Computed values

| Formula | Symmetry | System | Theory | Remark | Result | measured |
|---|---|---|---|---|---|---|
| In$_3$Ga$_3$SSe$_5$ | Cm, No. 8 | +1% isotropic strain within the (001) plane | SevenNet-0+D3(BJ) (machine-learned potential) | without LO-TO splitting | ω$_{max}$(Γ) 284 cm^-1 | - |
| InN | P-6m2, No. 187 | - | GGA-PBEsol | - | mean atomic volume 13 Å³/atom | InN (P63mc): volume 15.39 Å³/atom (diffraction) |
| Ca$_2$BiSb$_2$ | Immm, No. 71 | - | MACE-MPA-0 (machine-learned potential) | - | min. optical phonon freq. at Γ (imag. as negative) 56.78 cm^-1 | - |
| Ni$_2$Si | P-62m, No. 189 | - | r²SCAN | - | E$_{form}$ -0.5 eV atom⁻¹ | Ni2Si (orthorhombic, Pnma): formation enthalpy -34.1 kcal/mol (298 K) |
| FeCo$_2$Ga | Fm-3m, No. 225 | - | HISS | doubtful | mean atomic volume 12 Å³/atom | volume 11.80 Å³/atom (diffraction) |
| TiIrCoAl | F-43m, No. 216 | 12 GPa | WC | - | mean atomic volume 13 Å³/atom | - |
| PbFCl-type LaSeF | P4/nmm, No. 129 | - | SCAN+rVV10 | - | mean atomic volume 20 Å³/atom | - |
| In2NiCu | P4/mmm | - | DFT-LDA | - | mean atomic volume 15 Å³/atom | - |